First-principles data

| Crystal | Symmetry | Method | Remark | Calculated band gap [eV] | measured |
|---|---|---|---|---|---|
| orthorhombic Hf2N2O | Ibca | HSE06 hybrid DFT | - | 3.12 | - |
| orthorhombic ClScTe | Pmmn | HSE06 hybrid DFT | - | 0.99 | - |
| rhombohedral rubidium tantalate | R3m | DD-r2SCANH with spin-orbit coupling | - | 4.48 | - |
| cubic lutetium hexaboride | Pm-3m | r2SCAN meta-GGA | - | 0.00 | - |
| orthorhombic BaCaSn | Pnma | HSE06 hybrid DFT | - | 0.61 | - |
| ScRh2Pb | Fm-3m | DFT (PBEsol) | - | 0.00 | - |
| Sr2Cu2HfS5 | C2/m | r2SCAN meta-GGA | - | 0.40 | - |
| cubic lithium magnesium nitride | F-43m | r2SCAN meta-GGA | - | 3.03 | LiMgN (alloy, Fm-3m): band gap 3.3 eV |
| orthorhombic RhZr | Cmcm | r2SCAN meta-GGA | - | 0.00 | RhZr (phase not stated): band gap 0 eV (a metal, no gap) |
| NaGeI3 | P1 | r2SCAN+rVV10 | - | 2.23 | - |
| Sr4GeP4 | P-43n | HSE06 hybrid DFT | - | 1.74 | - |
| calcite-type InBO3 | R-3c | an optimally tuned hybrid with spin-orbit coupling | - | 5.91 | band gap 5.3 eV (calcite type, powder) |
| RbLiCl2 | P4/nmm | HSE06 hybrid DFT | - | 6.37 | - |
| NiAs-type titanium monoarsenide | P63/mmc | rev-vdW-DF2 | - | 0.00 | - |
| trigonal GaNiSi2 | P3m1 | r2SCAN+rVV10 | - | 0.00 | - |
| monoclinic palladium diarsenide | C2/c | HSE06 hybrid DFT | - | 0.76 | - |
| tetragonal AgLi3Te2 | P-4m2 | HSE06 hybrid DFT | - | 2.64 | - |
| monoclinic C15KN15Pt7 | C2 | HSE06 hybrid DFT | - | 4.11 | - |
| hexagonal lanthanum monotelluride | P63/mmc | r2SCAN+rVV10 | - | 0.00 | LaTe (NaCl type, Fm-3m): band gap 0 eV (a metal, no gap) |
| K2SiO3 | Cmcm | HSE06 hybrid DFT | - | 5.67 | - |
| monoclinic yttrium oxytungstate | C2/c | HSE06 hybrid DFT | - | 4.01 | - |
| monoclinic LiO8Sb3 | P21/c | DD-r2SCANH with spin-orbit coupling | - | 4.21 | - |
| orthorhombic Cu2KS4V | Ama2 | HSE06 hybrid DFT | - | 2.08 | - |
| orthorhombic ClIN2Zr2 | Pmmn | HSE06 with spin-orbit coupling | - | 2.12 | - |
| orthorhombic BaNiO5Sm2 | Immm | r2SCAN meta-GGA | 4f levels left out | 2.08 | - |
| cubic Cl6Cs2KRh | Fm-3m | HSE06 hybrid DFT | - | 3.44 | - |
| tetragonal NaNdPb2S4 | P4/mmm | HSE06 hybrid DFT | 4f levels left out | 0.86 | - |
| monoclinic N3PTi | C2/c | HSE06 hybrid DFT | - | 1.66 | - |
| Li10SrGe6O18 | P1 | r2SCAN meta-GGA | - | 3.83 | - |
| monoclinic Be2Li2SiTe5 | C2 | HSE06 hybrid DFT | - | 2.21 | - |
| monoclinic BeSe2Zn | Cm | HSE06 hybrid DFT | - | 3.41 | - |
| hexagonal HoKS2 | P63/mmc | HSE06 hybrid DFT | 4f levels left out | 3.20 | - |